First-principles data

Formula	Space group	System	observed	Functional	Result
Cs2 In1 Sb1	P2_1/m, No. 11	[010] axis strained uniaxially by +1%	-	AM05	volume per atom 48 Å³/atom
C8H10	P21/c	at 3 GPa	C8H10 (P21/c) at ambient pressure: volume = 9.18 Å³/atom (160 K, diffraction)	r²SCAN+D3(BJ)	volume per atom 7 Å³/atom
Se2 W1	P-6m2, No. 187	-	Se2 W1 (monolayer, P63/mmc): hole mass = 0.45 m_e (monolayer, temperature dependence of Shubnikov-de Haas oscillation amplitude)	r²SCAN	directionally averaged hole effective mass (harmonic mean) 0.939 m_0
cubic TiS2	Fd-3m, No. 227	[001], [110] shear strain component = +2.25%	-	GFN1-xTB (tight binding)	strain-induced change in total energy 0.744 meV per atom; shear stress σ_s 0.566 GPa
Hf1 Ir2 Sc1	P4_2/mmc, No. 131	[100] axis strained uniaxially by +3.6%	-	HSE	calculated VBM–CBM gap 0.0 eV
Pt1 Se6 Sn1 Ti1	P312, No. 149	under 4 GPa pressure	-	r²SCAN+rVV10	dilatation ΔV/V -9.732 %
Co1 Pt1 Si1	P6_3/mmc, No. 194	-	-	GGA-PBEsol	formation energy per atom -0.5 eV/atom
Nb1 Ni4	R-3m, No. 166	-	-	GGA-PBEsol	density of states N(E) averaged over approximately E_F ± 0.2 eV 1.563 states/eV per atom; spin polarisation near the Fermi level -52.96 %; modulus of rigidity (Hill average) 56.58 GPa; E_VRH 155.0 GPa; elastic stiffness constant C11 275.3 GPa; elastic stiffness constant C12 181.9 GPa
Hg2 Mg1 Te6 Zn3	C2, No. 5	(001) in-plane biaxial strain of +0.8%	-	r²SCAN	average electron effective mass 0.09 m_0
In1 Nb1 O4	C2/c, No. 15	cell parameters taken from BiNbO4	-	GGA-PBEsol	median energy of optical transitions 6.031 eV
Cr2 Gd1 Ge2	I4/mmm, No. 139	-	-	HSE	volume per atom 19 Å³/atom
W1 Y2	I4/mmm, No. 139	-	-	r²SCAN	volume per atom 27 Å³/atom